DFT results

r²SCAN+D3(BJ)-ATM run on BaCaHf2O6 [I-42m] finished: atomic volume = 13.6 A^3/atom
PBE run on perovskite-type Sc₃BIn (remark: without LO-TO splitting) finished: highest Γ-point phonon frequency = 442 cm-1
LDA run on CsCl-type CsBr [Pm-3m], at 3 GPa finished: calculated VBM–CBM gap = 4.52 eV [lab value: CsBr (CsCl type, Pm-3m) at ambient pressure: band gap 7.3 eV (mostly low-temperature values)]
PBE run on In3B3P4As2 [Cm] finished: D_calc = 4.625 g/cm^3, mean nearest-neighbour distance = 2.144 Å, unit cell dimension a = 12.91 Å, lattice parameter b = 3.759 Å, c-axis lattice parameter = 10.76 Å, β (conventional cell) = 116.5 deg
PBEsol run on Ba2LaTaO6 [Fm-3m] finished: Poisson's ratio (Voigt–Reuss–Hill average) = 0.340, longitudinal wave velocity of the polycrystalline aggregate = 5.342 km/s, isotropic aggregate VS = 2.630 km/s, Debye characteristic temperature from elastic data = 347.1 K
r²SCAN run on fcc platinum finished: C44 = 63.17 GPa, Poisson's ratio (Voigt–Reuss–Hill average) = 0.406, longitudinal wave velocity of the polycrystalline aggregate = 4.040 km/s, isotropic aggregate VS = 1.611 km/s, Debye characteristic temperature from elastic data = 218.9 K [lab value: C44 77 GPa (fcc), Poisson's ratio 0.39 (298 K), longitudinal speed of sound 4152 m/s (polycrystal), transverse speed of sound 1730 m/s (293 K), Debye temperature 230 K (fcc)]
PBEsol run on BaSn2PAs [P4mm] finished: atomic volume = 33.4 A^3/atom
PBEsol+D3(BJ) run on rhombohedral Mg₂SSe [R3̄m], +2.4% biaxial strain parallel to (112̄0) (remark: without LO-TO splitting) finished: highest Γ-point phonon frequency = 353 cm-1
PBEsol run on rhombohedral TaWC₂ [R3̄m], -0.8% strain applied along the [11̄00] axis finished: DOS near EF (about ±0.2 eV) = 0.368 states/eV per atom, average vF = 7.623 10⁵ m/s, strain energy per atom = 1.072 meV per atom, longitudinal stress in uniaxial tension (+) or compression (−) = -3.953 GPa
LDA run on tetragonal VCd₂Ge [P4/mmm] finished: magnetic moment per atom = 0.35 μB/atom
PBEsol run on LaAg2 [P6/mmm] finished: atomic volume = 23.3 A^3/atom
PBE run on cubic La₂CuVS₆ [Fm3̄m] finished: DOS near EF (about ±0.2 eV) = 0.560 states/eV per atom, DOS spin polarization near EF = 52.54 %, max. atomic spin moment ms = 0.723 Bohr magnetons
PBEsol run on trigonal CsNaSnF₆ [P3m1] finished: lowest optical phonon frequency at Γ (imaginary shown as negative) = -30.14 cm-1
LDA run on Mg3ZnO4 [Pm-3m], +1% biaxial strain in the (001) plane finished: strain energy per atom = 1.855 meV per atom, average in-plane stress (tensile positive) = 3.098 GPa
LDA run on cubic boron monoarsenide [F4̄3m], at the lattice parameters of BP finished: electron effective mass = 0.29 m_e
PBEsol run on orthorhombic RbKCu₂O₄ [Amm2], +0.8% biaxial strain parallel to (001) finished: longest Rb–X distance (X = first-shell neighbor) = 2.893 Å, ε⊥ (normal to the (001) plane) = -0.586 %
PBE run on ZrSnSe₄, two-dimensional (2D) nanosheet, in-plane uniaxial ε = +2%, ⊥ shortest lattice translation finished: DOS near EF (about ±0.2 eV) = 0.190 states/eV per atom
PBE run on hexagonal RbLiTe₂ [P6₃/mmc] finished: atomic volume = 38.7 A^3/atom
SCAN run on rhombohedral Bi₃AsSe₃ [R3m] finished: calculated VBM–CBM gap = 0.92 eV
PBEsol run on monoclinic GaAl₂N₃ [Cm] finished: ΔEf = -1.22 eV per atom
vdW-DF-cx run on NaAgH2O2 [Pma2], +2.4% biaxial strain in the (010) plane finished: calculated VBM–CBM gap = 1.36 eV
PET-OMat-S (machine-learned potential) run on LiSbSe2 [Cmme] finished: bulk modulus K = 47 GPa
RPBE+D3 run on Sn [Pm-3m] finished: atomic volume = 29.2 A^3/atom [lab value: Sn (I41/amd): volume 27.05 Å³/atom (diffraction)]
MACE-MPA-0 (machine-learned potential) run on chromium(III) vanadate-III finished: relative energy vs. the Cmmm polymorph = -26.09 meV per atom